Relaxed structures from a DFT study of Mn on Sr's site in SrBi2Ta2O9 (Cmc21)

They can include metastable forms and reference structures, such as a clean host or a free molecule. Learned potentials proposed many of the starting structures, and made any amorphous part.

A periodic cell (Bi16MnO72Sr7Ta16, charge +2, atomic moments summing to 2.9 μB), relaxed in r2SCAN with forces of up to 0.29 eV/Å left:
112
Lattice="0 0 -11.1166 0 11.1055 -5.5583 12.5713 -2.7764 0" pbc="T T T"
O 10.41 8.348 -15.456
O 1.699 8.347 -15.394
O 6.3 8.4 -15.099
Ta 10.465 4.214 -14.051
O 8.619 4.541 -14.094
O 3.962 7.303 -14.075
O 0.002 6.697 -13.997
Ta 2.112 6.99 -14.048
Sr 0.005 9.711 -14.002
Bi 5.092 4.002 -13.623
Bi 7.555 6.762 -13.531
Bi 5.031 9.532 -13.535
O 10.421 2.635 -12.738
O 2.14 5.41 -12.738
O 10.412 8.282 -12.719
O 10.851 5.494 -12.606
O 1.728 8.272 -12.605
O 1.445 2.67 -12.482
O 6.309 2.702 -12.353
O 6.275 5.48 -12.335
O 6.338 8.271 -12.318
O 8.533 0.987 -11.257
O 12.567 1.571 -11.315
O 4.034 3.772 -11.266
Ta 2.279 4.236 -11.25
O 8.615 6.567 -11.323
O 3.964 9.344 -11.317
O 0.002 9.962 -11.302
Mn 12.567 -0.216 -11.237
Ta 10.287 1.461 -11.249
Ta 10.455 6.92 -11.226
Sr 0.003 6.995 -11.208
Ta 2.123 9.699 -11.225
Bi 7.512 -1.258 -10.764
Bi 5.063 1.525 -10.787
Bi 7.518 4.346 -10.774
Bi 5.062 7.135 -10.74
O 11.139 -0.005 -9.996
O 1.426 2.772 -9.997
O 2.16 0.018 -9.895
O 10.447 2.779 -9.921
O 2.122 5.555 -9.923
O 10.42 8.408 -9.938
O 10.859 5.591 -9.848
O 1.719 8.369 -9.848
O 6.308 2.853 -9.563
O 6.254 0.065 -9.543
O 6.275 5.641 -9.549
O 6.315 8.434 -9.535
O 8.729 -0.876 -8.68
O 3.834 1.916 -8.683
O 0.006 6.7 -8.573
Ta 10.531 -1.411 -8.46
Ta 2.039 1.368 -8.461
O 8.627 4.536 -8.528
O 3.949 7.302 -8.547
O 12.569 -1.663 -8.421
Ta 10.471 4.208 -8.406
Ta 2.098 6.981 -8.406
Sr 0.004 9.722 -8.415
Sr 12.569 1.456 -8.337
Bi 7.538 1.222 -8.001
Bi 5.032 3.999 -8.012
Bi 7.564 6.756 -7.96
Bi 4.999 9.522 -7.941
O 2.165 -0.044 -7.159
O 10.486 2.715 -7.156
O 2.095 5.489 -7.156
O 10.428 8.198 -7.209
O 10.866 -0.018 -7.095
O 1.698 2.757 -7.093
O 10.902 5.486 -7.056
O 1.681 8.262 -7.056
O 6.278 -0.094 -6.778
O 6.255 2.657 -6.802
O 6.285 5.455 -6.771
O 6.292 8.219 -6.76
O 8.607 1.026 -5.768
O 3.957 3.778 -5.759
O 8.669 6.5 -5.777
O 3.911 9.288 -5.782
Sr 12.57 -1.385 -5.664
Ta 10.449 1.362 -5.671
Ta 2.113 4.136 -5.669
O 0.002 4.39 -5.712
Ta 10.52 6.985 -5.676
Ta 2.065 9.761 -5.674
O 0.002 9.907 -5.719
Sr 0.003 6.925 -5.644
Bi 5.028 1.582 -5.25
Bi 7.514 -1.216 -5.218
Bi 7.572 4.375 -5.233
Bi 5.024 7.108 -5.207
O 2.152 0.081 -4.378
O 10.483 2.83 -4.367
O 2.098 5.607 -4.367
O 10.856 0.048 -4.266
O 1.707 2.825 -4.263
O 10.883 5.572 -4.278
O 6.249 0.096 -4.011
O 6.297 2.847 -4.015
O 6.289 5.626 -4
O 12.569 -1.654 -3.041
Sr 12.568 1.449 -3.001
Ta 10.515 -1.42 -2.897
O 8.707 -0.917 -2.859
Ta 2.054 1.359 -2.895
O 3.857 1.873 -2.856
Bi 7.479 1.209 -2.504
O 2.143 -0.13 -1.65
O 11.117 -0.107 -1.365
O 6.255 -0.094 -1.227

A periodic cell (Bi16MnO72Sr7Ta16, charge +4, atomic moments summing to 1.1 μB), relaxed in r2SCAN with forces of up to 0.39 eV/Å left:
112
Lattice="0 0 -11.1166 0 11.1055 -5.5583 12.5713 -2.7764 0" pbc="T T T"
O 1.628 8.366 -15.474
O 10.575 8.249 -15.423
O 6.349 8.341 -15.13
O 8.647 4.535 -14.192
Ta 10.487 4.199 -14.072
Ta 2.102 6.976 -14.067
O 3.935 7.342 -14.141
O 0.007 6.726 -14.022
Sr 0.002 9.71 -13.936
Bi 5.023 3.914 -13.588
Bi 7.532 6.713 -13.577
Bi 5.072 9.499 -13.626
O 10.444 2.705 -12.7
O 2.141 5.477 -12.701
O 10.357 8.301 -12.668
O 10.828 5.52 -12.64
O 1.736 8.298 -12.635
O 1.401 2.664 -12.496
O 6.243 5.44 -12.354
O 6.334 8.238 -12.352
O 6.337 2.689 -12.348
O 12.568 -2.044 -11.254
O 8.659 0.923 -11.327
O 3.91 3.682 -11.321
O 0.002 4.396 -11.291
O 8.58 6.531 -11.312
O 12.562 7.168 -11.269
O 3.988 9.316 -11.302
Ta 10.417 1.469 -11.242
Mn -0.001 2.342 -11.246
Ta 2.156 4.241 -11.244
Sr 12.568 4.207 -11.225
Ta 10.412 6.888 -11.224
Ta 2.151 9.665 -11.229
Bi 7.549 -1.265 -10.817
Bi 5.043 1.506 -10.829
Bi 7.491 4.29 -10.829
Bi 5.021 7.113 -10.832
O 11.191 -0.077 -10.011
O 1.384 2.694 -10.007
O 1.976 -0.086 -9.856
O 10.83 5.543 -9.856
O 1.728 8.321 -9.864
O 10.378 8.33 -9.864
O 10.457 2.741 -9.833
O 2.119 5.513 -9.837
O 6.28 0.041 -9.586
O 6.29 2.821 -9.574
O 6.221 5.594 -9.588
O 6.34 8.372 -9.601
O 8.752 -0.923 -8.751
O 3.822 1.82 -8.746
O 8.627 4.516 -8.466
O 0.012 6.752 -8.485
O 3.946 7.314 -8.55
Sr 0.002 9.701 -8.534
Ta 10.544 -1.436 -8.443
Ta 2.021 1.345 -8.444
Sr 0.001 4.228 -8.371
Ta 10.459 4.198 -8.387
Ta 2.115 6.976 -8.394
O 12.564 -1.676 -8.297
Bi 7.542 1.205 -8.064
Bi 7.46 6.723 -8.106
Bi 5.117 9.551 -8.107
Bi 4.985 3.945 -8.04
O 2.189 -0.025 -7.102
O 10.827 -0.001 -7.121
O 1.743 2.776 -7.128
O 10.516 2.763 -7.077
O 2.105 5.54 -7.079
O 10.535 8.203 -7.093
O 10.917 5.578 -7.012
O 1.688 8.354 -7.016
O 6.308 -0.127 -6.823
O 6.239 2.617 -6.817
O 6.242 5.425 -6.803
O 6.289 8.201 -6.844
O 8.598 1.015 -5.757
O 3.967 3.721 -5.754
Ta 10.443 1.331 -5.666
Sr -0.001 1.39 -5.667
Ta 2.126 4.108 -5.66
O 0.016 4.305 -5.701
Sr 0.008 6.82 -5.685
Ta 10.243 6.906 -5.66
Ta 2.334 9.692 -5.656
O 8.466 6.616 -5.641
O 4.116 9.452 -5.633
Bi 7.546 -1.235 -5.326
Bi 5.02 1.51 -5.276
Bi 7.473 4.219 -5.251
Bi 5.116 7.01 -5.255
O 10.965 5.593 -4.356
O 2.171 -0.003 -4.3
O 10.819 0.011 -4.254
O 10.517 2.794 -4.34
O 2.093 5.574 -4.341
O 1.753 2.789 -4.241
O 6.294 0.015 -4.031
O 6.266 2.786 -4.031
O 6.248 5.55 -4.019
O 12.566 -1.681 -3.091
Sr -0.001 4.206 -2.981
Ta 10.525 -1.452 -2.886
Ta 2.043 1.324 -2.886
O 8.723 -0.953 -2.764
O 3.865 1.77 -2.8
Bi 7.573 1.151 -2.49
O 2.01 -0.118 -1.524
O 11.169 -0.109 -1.38
O 6.294 -0.106 -1.274

A periodic cell (Bi16MnO72Sr7Ta16, charge +2, atomic moments summing to 2.9 μB), relaxed in r2SCAN with forces of up to 0.20 eV/Å left:
112
Lattice="0 0 -11.1166 0 11.1055 -5.5583 12.5713 -2.7764 0" pbc="T T T"
O 10.295 8.663 -15.738
O 1.624 8.404 -15.463
O 6.318 8.402 -15.132
O 3.939 7.348 -14.174
O 12.562 3.933 -14.096
O 8.649 4.553 -14.099
Ta 10.494 4.181 -14.01
Ta 2.107 6.965 -14.027
Sr 0.034 9.688 -13.952
Bi 5.063 9.558 -13.572
Bi 5.03 3.968 -13.519
Bi 7.543 6.747 -13.543
O 10.478 2.542 -12.851
O 10.49 8.15 -12.851
O 1.763 2.77 -12.654
O 2.118 5.535 -12.699
O 1.718 8.306 -12.653
O 10.864 5.425 -12.572
O 6.338 2.696 -12.315
O 6.256 5.476 -12.319
O 6.307 8.246 -12.341
O 8.734 0.905 -11.44
O 8.621 6.573 -11.353
O 3.959 9.405 -11.389
Ta 10.56 1.366 -11.269
O 12.568 1.656 -11.337
O 3.958 3.811 -11.3
Ta 2.111 4.136 -11.225
Ta 10.475 6.898 -11.194
Sr 0.072 6.957 -11.198
O 12.54 7.136 -11.249
Ta 2.122 9.737 -11.243
Bi 7.513 -1.245 -10.835
Bi 5.094 1.56 -10.792
Bi 7.543 4.348 -10.766
Bi 5.059 7.108 -10.799
Mn 11.816 -1.566 -10.681
O 10.441 2.773 -9.965
O 10.436 8.473 -10.04
O 2.307 0.017 -9.893
O 1.691 2.801 -9.854
O 2.079 5.603 -9.897
O 1.746 8.379 -9.86
O 10.949 -0.012 -9.79
O 10.815 5.597 -9.811
O 6.306 0.103 -9.579
O 6.277 5.659 -9.569
O 6.317 8.407 -9.563
O 6.323 2.868 -9.541
O 12.446 -1.761 -8.933
Ta 2.176 1.418 -8.515
O 3.98 1.764 -8.463
O 12.54 3.956 -8.541
O 8.644 4.528 -8.511
O 3.943 7.333 -8.48
Sr 0.034 9.729 -8.462
O 8.55 -1.035 -8.428
Ta 10.477 4.116 -8.437
Sr 0.037 4.207 -8.428
Ta 2.108 6.983 -8.436
Ta 10.347 -1.356 -8.301
Bi 7.52 1.263 -7.974
Bi 5.045 4.011 -7.963
Bi 7.521 6.789 -8.026
Bi 5.061 9.555 -8.044
O 10.316 8.013 -7.395
O 1.915 -0.007 -7.171
O 10.478 2.623 -7.207
O 1.621 2.721 -7.119
O 2.05 5.52 -7.135
O 10.918 -0.136 -6.987
O 10.915 5.449 -6.983
O 1.606 8.341 -7.042
O 6.285 -0.085 -6.78
O 6.309 2.699 -6.758
O 6.289 5.476 -6.774
O 6.325 8.275 -6.796
O 8.656 0.964 -5.769
O 3.939 3.769 -5.828
Ta 10.399 6.874 -5.757
O 4.001 9.329 -5.754
O 12.552 1.584 -5.709
Ta 2.099 4.12 -5.687
O 8.579 6.637 -5.665
O 12.395 7.84 -5.667
Ta 2.222 9.742 -5.673
Sr 0.07 1.351 -5.578
Ta 10.492 1.38 -5.59
Sr 0.046 6.86 -5.645
Bi 7.544 -1.191 -5.251
Bi 5.008 1.545 -5.162
Bi 7.51 4.297 -5.184
Bi 5.062 7.08 -5.206
O 10.436 2.933 -4.467
O 2.137 0.064 -4.397
O 2.091 5.582 -4.372
O 1.744 2.797 -4.307
O 10.902 5.704 -4.269
O 10.863 0.129 -4.132
O 6.289 0.063 -3.995
O 6.29 2.863 -3.998
O 6.25 5.612 -3.981
O 0.02 1.119 -3.055
O 3.963 1.745 -2.997
Ta 10.524 -1.454 -2.855
O 8.712 -0.928 -2.865
Sr 0.112 4.171 -2.867
Ta 2.099 1.394 -2.838
Bi 7.611 1.184 -2.426
O 2.186 -0.125 -1.644
O 6.276 -0.072 -1.227
O 11.099 -0.525 -1.125

A periodic cell (Bi16MnO72Sr7Ta16, charge +2, atomic moments summing to 2.9 μB), relaxed in r2SCAN with forces of up to 0.27 eV/Å left:
112
Lattice="0 0 -11.1166 0 11.1055 -5.5583 12.5713 -2.7764 0" pbc="T T T"
O 10.668 8.624 -15.834
O 1.6 8.358 -15.465
O 6.287 8.406 -15.129
O 3.915 7.333 -14.166
O 8.628 4.541 -14.143
O 12.524 3.939 -14.032
Ta 10.458 4.088 -13.986
Ta 2.079 6.97 -14.013
Sr 0.056 9.761 -13.981
Bi 7.501 6.793 -13.569
Bi 5.009 9.552 -13.633
Bi 5.019 4.047 -13.533
O 10.403 2.521 -12.871
O 10.419 8.14 -12.894
O 1.803 2.818 -12.686
O 1.731 8.358 -12.651
O 10.791 5.402 -12.559
O 2.094 5.59 -12.636
O 6.248 8.268 -12.362
O 6.284 2.725 -12.335
O 6.237 5.496 -12.342
O 8.64 0.97 -11.368
O 12.523 1.648 -11.364
O 3.942 3.837 -11.271
O 8.591 6.607 -11.301
Ta 10.456 6.904 -11.311
O 12.523 7.142 -11.347
Ta 10.501 1.345 -11.197
Ta 2.077 4.122 -11.216
Sr 0.049 6.943 -11.22
O 3.946 9.396 -11.238
Ta 2.105 9.734 -11.224
Bi 7.541 -1.205 -10.782
Bi 5.003 1.593 -10.751
Bi 7.52 4.375 -10.772
Bi 4.965 7.143 -10.79
O 10.418 2.923 -10.051
O 10.522 8.461 -9.991
O 1.689 2.804 -9.854
O 1.999 5.568 -9.852
O 1.697 8.336 -9.863
O 2.138 -0.054 -9.811
O 10.822 5.647 -9.822
O 10.845 0.189 -9.708
O 6.254 0.087 -9.572
O 6.212 5.654 -9.573
O 6.279 8.396 -9.576
O 6.309 2.866 -9.545
O 8.646 -1.103 -8.656
O 3.942 1.781 -8.567
O 8.591 4.55 -8.573
O 3.931 7.284 -8.552
Ta 10.516 -1.349 -8.484
Ta 2.077 1.408 -8.504
O 12.504 3.977 -8.461
Ta 10.435 4.181 -8.52
Sr 0.019 9.658 -8.517
O 12.569 -1.608 -8.388
Sr 0.053 4.189 -8.429
Ta 2.097 6.957 -8.435
Bi 7.428 6.785 -8.075
Bi 7.508 1.239 -8.032
Bi 5.006 3.977 -7.988
Bi 5.041 9.59 -8.035
O 10.39 2.64 -7.267
O 10.459 8.229 -7.202
O 1.736 2.783 -7.087
O 2.061 5.551 -7.058
O 1.674 8.347 -7.066
O 10.779 -0.139 -6.997
O 2.108 0.034 -7.048
O 10.773 5.503 -6.995
O 6.249 -0.085 -6.834
O 6.294 2.679 -6.79
O 6.257 5.467 -6.787
O 6.262 8.24 -6.824
O 12.552 7.501 -5.933
Sr 0.055 1.364 -5.755
O 12.515 1.574 -5.766
O 8.613 0.984 -5.719
Ta 10.444 1.429 -5.741
O 3.937 3.787 -5.714
Ta 2.091 4.109 -5.651
Sr 0.032 6.874 -5.676
O 3.991 9.31 -5.678
Ta 2.192 9.723 -5.676
O 8.533 6.658 -5.557
Ta 10.344 6.793 -5.613
Bi 7.452 -1.209 -5.314
Bi 5.014 1.551 -5.232
Bi 7.489 4.305 -5.181
Bi 5.026 7.098 -5.239
O 10.453 2.937 -4.503
O 1.893 0.023 -4.266
O 1.618 2.733 -4.283
O 2.017 5.543 -4.296
O 10.886 0.122 -4.176
O 10.909 5.688 -4.213
O 6.233 0.061 -4.029
O 6.273 2.857 -4.002
O 6.223 5.616 -3.979
Ta 10.339 -1.303 -3.065
O 8.542 -1.047 -2.965
O 3.986 1.726 -3.041
Ta 2.182 1.395 -2.826
Sr 0.069 4.194 -2.84
O 12.52 -1.741 -2.461
Bi 7.486 1.263 -2.411
O 2.365 -0.044 -1.548
O 10.851 -0.364 -1.292
O 6.227 -0.063 -1.241
Mn 11.775 -1.983 -0.755

A periodic cell (Bi16MnO72Sr7Ta16, atomic moments summing to 4.7 μB), relaxed in r2SCAN with forces of up to 0.12 eV/Å left:
112
Lattice="0 0 -11.1166 0 11.1055 -5.5583 12.5713 -2.7764 0" pbc="T T T"
O 10.281 8.362 -15.483
O 1.643 8.408 -15.433
O 6.286 8.437 -15.119
O 8.614 4.565 -14.151
O 12.556 3.923 -14.086
O 3.917 7.345 -14.147
Ta 10.457 4.188 -14.032
Sr 12.55 6.929 -13.989
Ta 2.074 6.964 -14.033
Bi 7.51 6.77 -13.55
Bi 4.978 3.981 -13.53
Bi 5.014 9.557 -13.539
O 2.114 5.423 -12.805
O 10.427 2.715 -12.731
O 10.847 5.516 -12.653
O 10.479 8.286 -12.743
O 1.569 2.632 -12.565
O 1.694 8.258 -12.629
O 6.272 8.234 -12.35
O 6.278 2.697 -12.335
O 6.243 5.466 -12.339
O 3.881 3.737 -11.375
O 8.598 6.573 -11.361
O 3.937 9.348 -11.351
O 8.644 0.98 -11.328
Ta 10.492 1.363 -11.256
O 12.56 1.711 -11.336
Ta 2.034 4.149 -11.256
O 12.559 7.167 -11.298
Sr 12.548 4.197 -11.223
Ta 10.441 6.946 -11.241
Ta 2.09 9.726 -11.233
Bi 7.527 -1.191 -10.767
Mn 0.078 1.32 -10.802
Bi 5.01 1.575 -10.774
Bi 7.508 4.357 -10.767
Bi 5.016 7.142 -10.761
O 10.999 -0.071 -9.967
O 2.213 0.12 -10.008
O 2.11 5.602 -9.959
O 10.413 8.392 -9.972
O 1.592 2.777 -9.889
O 10.455 2.771 -9.895
O 10.835 5.582 -9.876
O 1.706 8.383 -9.856
O 6.254 0.11 -9.564
O 6.264 2.898 -9.569
O 6.259 5.668 -9.567
O 6.276 8.445 -9.563
O 12.562 -1.7 -8.638
O 8.63 -0.921 -8.576
O 12.562 3.934 -8.559
Ta 10.448 -1.371 -8.49
Ta 2.109 1.403 -8.464
Sr 12.553 1.419 -8.456
O 3.933 1.818 -8.545
O 8.62 4.564 -8.527
Sr 12.548 6.968 -8.453
O 3.918 7.353 -8.514
Ta 10.465 4.192 -8.448
Ta 2.071 6.966 -8.449
Bi 7.51 1.238 -7.979
Bi 5.004 4.016 -7.976
Bi 7.534 6.777 -7.978
Bi 5.006 9.553 -7.978
O 2.088 -0.102 -7.238
O 2.085 5.463 -7.206
O 10.358 8.213 -7.236
O 10.885 -0.027 -7.129
O 1.655 2.707 -7.087
O 10.468 2.741 -7.147
O 10.933 5.533 -7.074
O 1.611 8.284 -7.051
O 6.253 -0.082 -6.784
O 6.257 2.697 -6.776
O 6.254 5.475 -6.787
O 6.287 8.255 -6.783
O 8.611 1.004 -5.805
O 12.558 1.618 -5.755
O 3.918 3.772 -5.793
O 8.615 6.534 -5.805
O 3.921 9.341 -5.785
Sr 12.544 -1.406 -5.658
Ta 10.461 1.365 -5.685
Ta 2.069 4.149 -5.677
Sr 12.546 4.121 -5.662
Ta 10.442 6.967 -5.69
O 12.55 7.529 -5.687
Ta 2.086 9.746 -5.699
Bi 7.537 -1.189 -5.184
Bi 4.995 1.579 -5.188
Bi 7.51 4.343 -5.209
Bi 5.015 7.131 -5.204
O 2.117 0.109 -4.456
O 10.452 2.818 -4.385
O 2.092 5.649 -4.444
O 10.854 0.024 -4.33
O 1.679 2.844 -4.279
O 10.897 5.599 -4.337
O 6.264 0.118 -3.997
O 6.268 2.878 -3.996
O 6.248 5.659 -4.017
O 12.543 -1.662 -3.075
O 8.625 -0.965 -3.019
O 3.888 1.815 -2.971
Ta 10.478 -1.374 -2.876
Ta 2.039 1.401 -2.866
Sr 12.54 1.396 -2.888
Bi 7.537 1.223 -2.425
O 2.155 -0.171 -1.736
O 10.893 -0.046 -1.543
O 6.262 -0.072 -1.223

A periodic cell (Bi16MnO72Sr7Ta16, atomic moments summing to 4.8 μB), relaxed in r2SCAN with forces of up to 0.18 eV/Å left:
112
Lattice="0 0 -11.1166 0 11.1055 -5.5583 12.5713 -2.7764 0" pbc="T T T"
O 10.33 8.419 -15.529
O 1.675 8.394 -15.407
O 6.296 8.437 -15.105
O 8.625 4.56 -14.111
O 0 6.7 -14.072
O 3.944 7.344 -14.114
Ta 10.473 4.207 -14.031
Ta 2.094 6.987 -14.03
Sr 12.568 6.965 -13.989
Bi 5.024 3.996 -13.538
Bi 7.532 6.78 -13.531
Bi 5.034 9.559 -13.523
O 10.444 2.635 -12.809
O 2.125 5.419 -12.802
O 10.501 8.247 -12.776
O 10.86 5.485 -12.611
O 1.71 8.266 -12.613
O 1.543 2.619 -12.524
O 6.298 2.708 -12.32
O 6.265 5.479 -12.322
O 6.302 8.25 -12.329
O 8.652 0.974 -11.353
O 3.91 3.745 -11.355
O 3.953 9.368 -11.351
O 12.568 1.69 -11.308
Ta 2.094 4.202 -11.252
O 8.619 6.59 -11.348
O -0.001 9.948 -11.279
Ta 10.47 1.428 -11.249
Sr 0 6.99 -11.191
Ta 10.461 6.961 -11.227
Ta 2.108 9.738 -11.224
Mn 12.563 -0.879 -11.034
Bi 7.527 4.36 -10.752
Bi 7.543 -1.2 -10.749
Bi 5.026 1.576 -10.75
Bi 5.046 7.142 -10.735
O 2.241 0.074 -9.958
O 10.418 2.861 -9.976
O 2.149 5.626 -9.968
O 10.423 8.449 -9.995
O 10.954 0.052 -9.875
O 1.603 2.815 -9.886
O 10.842 5.621 -9.838
O 1.731 8.393 -9.842
O 6.288 2.899 -9.557
O 6.279 5.672 -9.552
O 6.277 0.114 -9.546
O 6.299 8.451 -9.541
O 12.566 -1.646 -8.656
O 8.651 -0.933 -8.558
O 3.913 1.845 -8.571
O 0 6.703 -8.579
Ta 10.485 -1.363 -8.479
Ta 2.08 1.414 -8.479
O 8.624 4.562 -8.505
O 3.947 7.337 -8.509
Sr 0.001 4.209 -8.403
Ta 10.472 4.204 -8.429
Ta 2.096 6.977 -8.428
Sr -0.001 9.729 -8.424
Bi 7.543 1.228 -7.96
Bi 5.021 4.005 -7.966
Bi 7.565 6.77 -7.943
Bi 5.008 9.544 -7.938
O 10.394 8.163 -7.275
O 2.066 -0.072 -7.209
O 10.477 2.677 -7.211
O 2.098 5.459 -7.203
O 10.901 -0.064 -7.063
O 1.666 2.718 -7.069
O 10.925 5.481 -7.046
O 1.647 8.259 -7.048
O 6.28 -0.087 -6.763
O 6.271 2.68 -6.769
O 6.276 5.469 -6.767
O 6.305 8.249 -6.756
O 8.631 1.007 -5.781
O 3.936 3.773 -5.784
O 8.655 6.52 -5.793
O 3.915 9.301 -5.801
Ta 10.478 1.377 -5.67
Ta 2.091 4.154 -5.667
O 0.001 4.409 -5.732
Ta 10.497 6.99 -5.681
O 12.567 7.304 -5.725
Ta 2.073 9.766 -5.678
Sr 0.001 1.38 -5.634
Sr -0.001 6.925 -5.629
Bi 7.546 -1.195 -5.17
Bi 5.02 1.58 -5.179
Bi 7.546 4.366 -5.197
Bi 5.02 7.136 -5.191
O 2.148 0.112 -4.426
O 10.459 2.881 -4.434
O 2.118 5.652 -4.428
O 10.872 0.08 -4.255
O 1.7 2.85 -4.257
O 10.892 5.622 -4.288
O 6.281 0.12 -3.988
O 6.283 2.886 -3.987
O 6.275 5.66 -3.995
O -0.001 1.104 -3.07
Ta 10.51 -1.375 -2.86
O 8.672 -0.938 -2.949
Ta 2.061 1.403 -2.856
O 3.9 1.829 -2.939
Sr 0 4.191 -2.869
Bi 7.538 1.224 -2.418
O 2.167 -0.161 -1.707
O 11.02 -0.168 -1.397
O 6.271 -0.078 -1.206

A periodic cell (Bi16MnO72Sr7Ta16, atomic moments summing to 4.7 μB), relaxed in r2SCAN with forces of up to 0.24 eV/Å left:
112
Lattice="0 0 -11.1166 0 11.1055 -5.5583 12.5713 -2.7764 0" pbc="T T T"
O 10.363 8.388 -15.503
O 1.677 8.383 -15.406
O 6.299 8.43 -15.098
O 8.628 4.554 -14.109
O 0 6.692 -14.074
O 3.945 7.329 -14.11
Ta 10.475 4.203 -14.033
Ta 2.095 6.979 -14.033
Sr 0 9.736 -13.988
Bi 5.041 4.004 -13.54
Bi 7.538 6.777 -13.52
Bi 5.035 9.554 -13.512
O 10.452 2.646 -12.784
O 2.117 5.421 -12.785
O 10.463 8.245 -12.762
O 10.87 5.484 -12.615
O 1.704 8.261 -12.614
O 1.566 2.626 -12.54
O 6.294 2.693 -12.328
O 6.273 5.467 -12.322
O 6.303 8.239 -12.323
O 8.645 0.975 -11.338
O 3.925 3.751 -11.344
O 0 4.424 -11.301
O 8.621 6.563 -11.335
O 3.953 9.343 -11.337
O 0.002 9.954 -11.298
Ta 10.457 1.422 -11.245
Ta 2.115 4.199 -11.244
Ta 10.465 6.948 -11.23
Sr 0.001 6.965 -11.199
Ta 2.108 9.725 -11.229
Mn 0 2.004 -11.141
Bi 7.541 -1.209 -10.739
Bi 5.031 1.568 -10.743
Bi 7.538 4.36 -10.739
Bi 5.043 7.139 -10.726
O 10.431 2.837 -9.959
O 2.143 5.613 -9.958
O 10.432 8.427 -9.983
O 10.963 0.017 -9.892
O 2.21 0.06 -9.945
O 1.608 2.795 -9.891
O 10.861 5.605 -9.846
O 1.717 8.382 -9.844
O 6.294 2.886 -9.551
O 6.274 0.104 -9.541
O 6.281 5.661 -9.543
O 6.297 8.446 -9.534
O 8.656 -0.94 -8.571
O 3.915 1.838 -8.572
O 0.001 6.689 -8.567
Ta 10.496 -1.372 -8.475
O 0 1.128 -8.537
Ta 2.077 1.405 -8.475
O 8.63 4.56 -8.528
O 3.945 7.332 -8.518
Sr 0.001 4.194 -8.407
Ta 10.478 4.198 -8.426
Ta 2.096 6.974 -8.424
Sr 0.001 9.725 -8.427
Bi 7.544 1.216 -7.957
Bi 5.03 3.996 -7.966
Bi 7.564 6.773 -7.936
Bi 5.007 9.544 -7.932
O 10.399 8.173 -7.255
O 2.111 -0.083 -7.203
O 10.465 2.685 -7.196
O 2.104 5.46 -7.195
O 10.882 -0.054 -7.067
O 1.689 2.721 -7.065
O 10.918 5.481 -7.052
O 1.653 8.256 -7.051
O 6.282 -0.096 -6.762
O 6.281 2.68 -6.765
O 6.28 5.466 -6.762
O 6.304 8.245 -6.752
O 8.625 1 -5.769
O 3.945 3.773 -5.765
O 8.658 6.519 -5.794
O 3.914 9.29 -5.793
Ta 10.474 1.369 -5.667
O 12.57 1.628 -5.738
Ta 2.098 4.145 -5.667
Ta 10.504 6.983 -5.678
Ta 2.068 9.761 -5.678
O 0.002 10.033 -5.739
Sr 0 1.38 -5.648
Sr 0.001 6.919 -5.636
Bi 7.552 -1.195 -5.16
Bi 5.016 1.581 -5.178
Bi 7.55 4.361 -5.194
Bi 5.02 7.133 -5.185
O 2.139 0.099 -4.425
O 10.458 2.864 -4.418
O 2.114 5.641 -4.418
O 10.873 0.065 -4.264
O 1.696 2.843 -4.262
O 10.895 5.606 -4.291
O 6.275 0.115 -3.984
O 6.293 2.875 -3.984
O 6.277 5.649 -3.986
O 0 1.102 -3.059
O 8.666 -0.962 -2.962
O 3.905 1.813 -2.965
Ta 10.505 -1.386 -2.868
Ta 2.069 1.391 -2.867
Sr 0 4.187 -2.881
Bi 7.527 1.227 -2.418
O 2.176 -0.157 -1.698
O 11.003 -0.148 -1.425
O 6.27 -0.083 -1.203
